First-principles data

crystal, space group, case, lab value, method, remark, result
MgZn₄Te₅, "I4̄, No. 82", -, -, DFT (r2SCAN), -, mean electron mass 0.13 electron masses
HfOS, "P4/nmm, No. 129", -, -, DFT (r2SCAN), -, calculated band gap 1.50 eV
SrAu₃Zn₂, "P6/mmm, No. 191", -, -, DFT (r2SCAN), -, "density of states within about 0.2 eV of the Fermi level 0.365 states/eV per atom; Drude plasma energy (mean over directions) 6.874 eV; Drude plasma energy (in the basal plane) 5.544 eV; Drude plasma energy (along c) 8.960 eV; resistivity times mean free path, ρλ (mean over directions) 11.47 10⁻¹⁶ Ω m²; resistivity times mean free path, ρλ (in the basal plane) 16.09 10⁻¹⁶ Ω m²"
MoSbBi, "I4/mmm, No. 139", pressure: 1 GPa, -, DFT (LDA), -, calculated band gap 0.00 eV
CoNiAs, "P4/nmm, No. 129", -, -, DFT (r2SCAN), -, calculated band gap 0.00 eV
CdHgZn₂S₄, "Cm, No. 8", pressure: 2 GPa, -, Stillinger-Weber (force field), -, volume 21.7 Å³ per atom
CsGaTe₂, "C2/c, No. 15", lattice parameters set to CsGaSe₂ values, -, DFT (r2SCAN), without LO-TO splitting, top optical phonon 247 cm⁻¹
Ti2YS, R3m, -, -, DFT-PBEsol, -, elastic Debye temperature 318.6 K
Zr2CrN, R-3m, -, -, hybrid DFT (HSE06), without LO-TO splitting, top optical phonon 514 cm⁻¹
ZrAl2, P6/mmm, -, -, SevenNet-0 (machine-learned potential), -, highest zone-centre vibration of the computed cell 336.6 cm⁻¹
YInN₂, "I4₁/amd, No. 141", -, -, DFT-PBEsol, without LO-TO splitting, top optical phonon 494 cm⁻¹
Ag2GeSSe2, Cmc21, -, -, PET-OMat-S (machine-learned potential), -, lowest optical phonon at the zone centre (negative if imaginary) 21.12 cm⁻¹
Si₇C, "P4̄m2, No. 115", -0.8% (110) biaxial strain, -, LAK, -, "energy relative to the unstrained cell 1.654 meV/atom; mean in-plane stress, positive in tension -1.863 GPa"
TiTa₂Nb₃, "P4/mmm, No. 123", -, -, hybrid DFT (HSE06), -, lowest optical phonon at the zone centre (negative if imaginary) 47.12 cm⁻¹
Sr₂MnPbTe₄, "P2/m, No. 10", lattice parameters set to Sr₂CaPbTe₄ values, -, DFT (r2SCAN), -, mean distance to the nearest neighbour 3.213 Å; mean distance from the Mn site to its 6 nearest neighbours 3.134 Å
La₂Rh₄NiPdB₂, "I4/mmm, No. 139", uniaxial [001] strain of -3%, -, hybrid DFT (HSE06), -, volume 14.9 Å³ per atom
SrCaMgAsBi, "Cmc2₁, No. 36", -, -, vdW-DF3-opt2, -, hole mass (harmonic mean over directions) 0.269 m_e
Mg₇In, "Fm3̄m, No. 225", -, -, DFT (LDA), -, density of states within about 0.2 eV of the Fermi level 0.407 states/eV per atom
YCuS₂, "Cm, No. 8", -, YCuS2 (Pnma): volume 21.06 Å³/atom (diffraction), HSE12, -, volume 20.6 Å³ per atom
GaAl₄N₂P₃, "I4̄m2, No. 119", +1.6% (001) biaxial strain, -, DFT (r2SCAN), -, lattice constant a 3.637 Å; lattice constant c 24.12 Å; density 3.109 g/cm³; mean distance to the nearest neighbour 2.133 Å; shortest distance from Ga to its first shell of neighbours 2.304 Å; longest distance from Ga to its first shell of neighbours 2.304 Å
Hf₈CoRhZn₂, "I4/mmm, No. 139", -, -, DFT (r2SCAN), -, density of states within about 0.4 eV of the Fermi level 0.584 states/eV per atom; spin polarisation near the Fermi level -6.16 %; highest zone-centre vibration of the computed cell 174.8 cm⁻¹; largest spin moment on one atom 1.456 μB; energy of mixing from Hf4RhZn and Hf4CoZn in the P4/mmm structure -19.50 meV/atom
AgAlTeSe, "Pm, No. 6", -, -, MS1, -, volume 27.9 Å³ per atom
InGaB2P4, Amm2, -, -, DFT-PBEsol, -, energy of formation -0.06 eV per atom
WSTe, "P3̄m1, No. 164", +2.4% biaxial (0001) strain at constant perpendicular cell length, -, rev-vdW-DF2, -, "energy relative to the unstrained cell 14.73 meV/atom; mean in-plane stress, positive in tension 4.644 GPa"